Simulation summary

We ran DFT-r2SCAN on Ga<sub>Zn</sub> in La<sub>2</sub>Zn<sub>2</sub>AsSbO<sub>2</sub> (space group P4mm, no. 99) (Ga doping level: 6.25%) and found that its lattice constant a is 4.175 Å, its lattice constant c is 9.318 Å, its mean distance from the doped site to its 8 nearest neighbours is 2.833 Å and its change in volume per atom is 0.297 %.
When Zn substituting for Ga (site 4 of 8) in Ga2AsSb (space group Cm) (1 in 24) is calculated with DFT-r2SCAN, the lattice constant a is 7.203 Å, the lattice constant b is 4.164 Å, the lattice constant c is 27.51 Å, the mean distance from the doped site to its 4 nearest neighbours is 2.529 Å and the change in volume per atom is -0.479 %.
In the lab, Ba2IrO4 (I4/mmm) shows a = 4.03, c = 13.333 Å (K2NiF4-type layered perovskite, tetragonal). When Ba<sub>2</sub>IrO<sub>4</sub> (space group I4/mmm, no. 139) is calculated with DFT-r2SCAN, the lattice constant a is 4.010 Å and the lattice constant c is 13.36 Å.
When a sheet of MgPSe3 is calculated with DFT-r2SCAN, the lattice constant a is 6.423 Å and the height between the outermost atoms is 3.427 Å.
When Nb2ZnAl3 (space group P63/mmc) is calculated with DFT-r2SCAN, the lattice constant a is 5.132 Å and the lattice constant c is 8.115 Å.
When Te substituting for Si in β-MoSi2 (space group P6222) (1 in 18) is calculated with DFT-r2SCAN, the lattice constant a is 4.640 Å, the lattice constant c is 6.651 Å, the mean distance from the doped site to its 10 nearest neighbours is 2.738 Å and the change in volume per atom is 3.596 %.
When Y<sub>3</sub>Zn<sub>2</sub>Al<sub>3</sub> (space group Cmcm, no. 63) is calculated with DFT-r2SCAN, the lattice constant a is 4.423 Å, the lattice constant b is 10.59 Å and the lattice constant c is 14.72 Å.
We ran DFT-r2SCAN on Zr3Co2Zn (space group P4/mmm) and found that its lattice constant a is 3.226 Å and its lattice constant c is 9.588 Å.